First-principles data

crystal & system & theory & cell volume per atom [Å^3/atom] & lab value \\
\hline
CsCl-type MnZn & biaxially strained by -1.6% in the (001) plane & r2SCAN meta-GGA & 14.1 & unstrained MnZn (Pm-3m): volume 14.47 Å³/atom (diffraction) \\